According to PBEsol, orthorhombic NbLi3S2Se2 (space group Cmm2, #35) has a volume of 29 A^3/atom.
According to PBEsol, Ir8Pt (space group I4/mmm) has a single-crystal elastic constant C33 of 618.7 GPa, a single-crystal elastic constant C44 of 257.0 GPa, a Poisson's ratio (Voigt–Reuss–Hill average) of 0.252, a longitudinal sound velocity v_l (polycrystalline) of 5.450 km s⁻¹, a polycrystalline shear wave velocity of 3.138 km s⁻¹ and a Debye temperature from elastic wave velocities of 428.9 K.
According to PBEsol, LaFe2C2 (space group I4/mmm) has a volume of 12 A^3/atom.
At the vdW-DF level, orthorhombic Y5As4Te (space group Immm, #71) (same cell size and shape as Sc5As4Te) shows a near-Fermi-level density of states (DOS, window half-width ≈ 0.2 eV) of 0.161 states/eV per atom.
According to PBEsol, rhombohedral V2Ti2C3 (space group R3m, #160) (+1% equibiaxial strain in (0001)) has a theoretical electronic band gap of 0.0 eV.
According to PET-MAD-S 1.6 (machine-learned potential), CsNbCl6 (space group R-3m) has a single-crystal elastic constant C11 of 16.68 GPa, a single-crystal elastic constant C12 of 9.24 GPa, a single-crystal elastic constant C13 of 5.06 GPa, a single-crystal elastic constant C33 of 24.88 GPa and a single-crystal elastic constant C44 of -0.80 GPa.
According to BEEF-vdW, orthorhombic ReNbZr2S8 (space group Imm2, #44) (under uniaxial strain of +1.5% in the [001] direction) has a theoretical electronic band gap of 0.0 eV.
According to rVV10, C8O4Te2 (space group Pca21) (remark: without LO-TO splitting) has a highest optical phonon frequency at Γ of 1748 cm⁻¹.
At the revTPSS level, hexagonal Nb2SiC (space group P63/mmc, #194) (+2% equibiaxial strain in (0001)) shows a near-Fermi-level density of states (DOS, window half-width ≈ 0.2 eV) of 0.332 states/eV per atom.
At the PBEsol level, orthorhombic HfCs2O3 (space group Cmce, #64) shows a lowest q = 0 optical phonon frequency ν_opt (minus sign if imaginary) of 22.19 cm⁻¹, an average ε_∞ of 3.165 and a zero-frequency electronic refractive index (directional average) of 1.779.
At the PET-OMat-S (machine-learned potential) level, K3WO4F (space group P-43m) shows a lowest q = 0 optical phonon frequency ν_opt (minus sign if imaginary) of 77.50 cm⁻¹.
At the PBEsol level, tetragonal AgCu5P (space group P4/mmm, #123) (sheared by +4.5% between the [110] and [001] axes) shows a near-Fermi-level density of states (DOS, window half-width ≈ 0.2 eV) of 0.342 states/eV per atom, a strain energy per atom of 3.509 meV/atom and a shear stress of 1.952 GPa.
At the LDA level, monoclinic MnN2Se2 (space group C2/m, #12) (parallel spin configuration) shows a magnetic moment of 0.5 μ_B/atom.
According to SCAN, Mg2ZrPbO6 (space group R3) (+1% biaxial strain in the (0001) plane) (remark: doubtful) has a hole effective mass (harmonic mean over directions) of 2.184 m_e.
According to PET-OMat-S (machine-learned potential), Sc2CuC2 (space group C2/m) (remark: doubtful: it relaxed to a cell whose proportions differ from the given one's by over 8%) has a B_0 of 102 GPa.
At the r2SCAN+D3(BJ) level, monoclinic VSSe (space group Cm, #8) (spin-paired calculation) shows a near-Fermi-level density of states (DOS, window half-width ≈ 0.4 eV) of 0.698 states/eV per atom and a total energy referenced to the ferromagnetically initialised calculation of 130.9 meV per V atom.
At the PET-OMat-S (machine-learned potential) level, orthorhombic SnGaAgSe4 (space group Imma, #74) (remark: without LO-TO splitting) shows a highest optical phonon frequency at Γ of 215 cm⁻¹.
According to rev-vdW-DF2, monoclinic ZrIn2Se3 (space group P21/m, #11) (+1.2% equibiaxial strain in (010)) has a strain energy per atom of 1.301 meV/atom and a direction-averaged in-plane stress σ_ip (positive for tension) of 0.659 GPa.
At the PBEsol level, tetragonal Pd8Ir (space group I4/mmm, #139) (remark: without LO-TO splitting) shows a highest optical phonon frequency at Γ of 209 cm⁻¹.
According to PBEsol, PdNi6Au2In3 (space group P3m1) has a near-Fermi-level density of states (DOS, window half-width ≈ 0.4 eV) of 0.883 states/eV per atom.
According to rev-vdW-DF2+U, tetragonal iron phosphate (space group I41/a, #88) (under an applied pressure of 6 GPa) has a highest spin moment of any atom of 4.307 Bohr magnetons. In the lab, FePO4 (Pnma) shows an ordered moment of 4.15 μB (for Fe, at 2 K, by neutron diffraction, on a powder).
According to r2SCAN+D3(BJ), triclinic C3H3N7O3 (space group P-1, #2) has a theoretical electronic band gap of 3.3 eV.
At the HSE06+D3 level, monoclinic C4H8N2S2 (space group C2/c, #15) shows a theoretical minimum direct energy gap of 5.215 eV.
At the PBEsol level, rhombohedral Al2SnNi4Y (space group R-3m, #166) (same cell size and shape as YNi4GaAl2) shows a near-Fermi-level density of states (DOS, window half-width ≈ 0.2 eV) of 0.577 states/eV per atom, a Hill shear modulus of 53.46 GPa, an isotropic Young's modulus in the Voigt–Reuss–Hill (VRH) scheme of 143.3 GPa, a single-crystal elastic constant C11 of 269.7 GPa, a single-crystal elastic constant C12 of 134.1 GPa and a single-crystal elastic constant C13 of 119.2 GPa.